Simulation summary

Within DFT (PBEsol), HfGeTi2O8 (P2) (on the lattice of HfZrTi2O8) is found to have a lowest q = 0 optical phonon frequency ν_opt (minus sign if imaginary) of 73.53 1/cm, a mean clamped-ion dielectric constant of 5.434 and a n∞ (orientational average) of 2.331. Mo2SSe3 (P3m1) (+2% biaxial strain in the (0001) plane, other dimensions held) was studied in r2SCAN+D3(BJ), where its theoretical band gap equals 0.51 eV. monoclinic SnGe2 (C2/m) (biaxially strained by +3% in the (001) plane) was studied in DFT (r2SCAN), where its theoretical band gap equals 0.00 eV. Pd4GeSi3 (Cmc21) was studied in DFT (PBEsol), where its heat of formation equals -0.58 eV/atom. fcc chromium(II) hydride was studied in MACE-MPA-0 (machine-learned potential) (remark: not the ground state), where its Hill shear modulus equals 71.90 GPa, its E_VRH equals 175.3 GPa, its elastic stiffness coefficient c11 equals 217.1 GPa, its elastic stiffness coefficient c12 equals 47.71 GPa, its elastic stiffness coefficient c44 equals 64.44 GPa and its Poisson's ratio νH in the Hill approximation equals 0.220. Within DFT (PBEsol), orthorhombic CoPtSi2 (Pmm2) (remark: doubtful) is found to have an electronic DOS in a window of about ±0.2 eV centered on the Fermi energy of 0.509 states/eV per atom. Sn3ZnO4 (P4mm) was studied in rVV10, where its mh* (harmonic average over directions) equals 0.988 mₑ. Zn2SbBr (R3m) was studied in DFT (LDA), where its elastic stiffness coefficient c33 equals 52.51 GPa and its elastic stiffness coefficient c44 equals 9.93 GPa. Within rev-vdW-DF2, trigonal WNbSe2Te2 (P3m1) (remark: doubtful) is found to have an electronic DOS in a window of about ±0.4 eV centered on the Fermi energy of 0.459 states/eV per atom. monoclinic Mn3FeAs4 (Pm) was studied in SevenNet-l3i5 (machine-learned potential), where its lowest q = 0 optical phonon frequency ν_opt (minus sign if imaginary) equals 107.1 1/cm. Within DFT (PBE), indium(III) nitride is found to have a Hill shear modulus of 53.24 GPa, an E_VRH of 139.3 GPa, an elastic stiffness coefficient c11 of 199.7 GPa, an elastic stiffness coefficient c12 of 92.38 GPa, an elastic stiffness coefficient c13 of 75.58 GPa and an elastic stiffness coefficient c33 of 205.5 GPa. Experimentally, it has a C12 of 104 GPa (wurtzite, 300 K). Experimentally, InN (P63mc) has a C11 of 225 GPa (film, grazing-incidence inelastic x-ray scattering), a C13 of 108 GPa (film, grazing-incidence inelastic x-ray scattering) and a C33 of 265 GPa (film, grazing-incidence inelastic x-ray scattering). vacancy-ordered double perovskite Rb2TeCl6 (Fm-3m) (-3.6% biaxial strain in the (001) plane, other dimensions held) was studied in AM05, where its effective mass of electrons equals 0.55 mₑ. Within PW91, cubic CdCoO3 (Pm-3m) (remark: doubtful: it includes the strain energy of another functional's geometry) is found to have a total-energy difference E − E_P4/mmm of 9.09 meV/atom. Within DFT (LDA), 3R-niobium disulphide (R3m) is found to have an electronic DOS in a window of about ±0.2 eV centered on the Fermi energy of 0.839 states/eV per atom and an average Fermi velocity of 2.635 10⁵ m/s. Within SCAN, simple cubic elemental tin (at p = 2 GPa) is found to have an average volume per atom of 27.5 Å³/atom. Experiment gives Sn (I41/amd) at ambient pressure a volume of 27.05 Å³/atom (diffraction). orthorhombic LaZn2 (Imma) was studied in SCAN, where its electronic DOS in a window of about ±0.4 eV centered on the Fermi energy equals 0.657 states/eV per atom. Within DFT (PBEsol), monoclinic Sr2ZnTeO6 (C2/m) (biaxially strained by +0.75% in the (001) plane) (remark: doubtful) is found to have a mh* (harmonic average over directions) of 1.786 mₑ. Within SevenNet-0 (machine-learned potential), orthorhombic Ge2HfTiO6 (Pmm2) is found to have a heat of formation of -2.30 eV/atom. trigonal Ge5Si (P3m1) (biaxially strained by +2% in the (0001) plane) was studied in GFN1-xTB (tight binding), where its average volume per atom equals 24.6 Å³/atom. orthorhombic CuCo2O2S2 (Imma) was studied in SevenNet-0 (machine-learned potential) (remark: doubtful: it relaxed to a cell whose proportions differ from the given one's by over 8%), where its average volume per atom equals 11.2 Å³/atom. Within DFT (LDA), monoclinic Zr4CN (P2/c) is found to have an average volume per atom of 16.2 Å³/atom. AgGaSeTe (Cc) (+1.2% biaxial strain in the (001) plane) was studied in MACE-MPA-0 (machine-learned potential), where its average volume per atom equals 28.8 Å³/atom. trigonal CaZnSSe (P3m1) was studied in rSCAN, where its mh* (harmonic average over directions) equals 0.550 mₑ. trigonal ScCu2GaO4 (P-3m1) (at p = 6 GPa) was studied in DFT (PBEsol) (remark: without LO-TO splitting), where its highest-frequency Γ mode without LO–TO splitting equals 776 1/cm.